DFT results

formula  space group  theory  volume [Å³/atom]  observed
monoclinic LiMn(SO₄)(OH) (lithium manganese hydroxysulfate)  P2₁/c, no. 14  r2SCAN+U  10.6  volume 10.56 Å³/atom (diffraction)
tetragonal Ge₄Pd₃PtSr₂  P-4m2, no. 115  r2SCAN  19.8  -
monoclinic Co₃Fe₂Ni₄  C2/m, no. 12  r2SCAN  10.9  -
triclinic Cl₈CoFe₂Tl  P-1, no. 2  r2SCAN+U+rVV10  25.6  -
orthorhombic Cu₂GeSiTe₄  Fmm2, no. 42  r2SCAN+rVV10  27.1  -
tetragonal Co₂CsP₂  I4/mmm, no. 139  r2SCAN  19.7  -
Zr9Mo4Fe  P63/mmc  r2SCAN  20.1  -
triclinic AsCu₂MnO₆  P1, no. 1  r2SCAN+U  10.1  -
Mn2Rh3Sn  Cmmm  r2SCAN  14.9  -
tetragonal AlZn₂Zr₃  P4/mmm, no. 123  r2SCAN  18.6  -
tetragonal Pt₃Si₄VY₂  P-4m2, no. 115  r2SCAN  17.2  -
tetragonal Br₂ClFrHg  P4/mmm, no. 123  r2SCAN+rVV10  33.0  -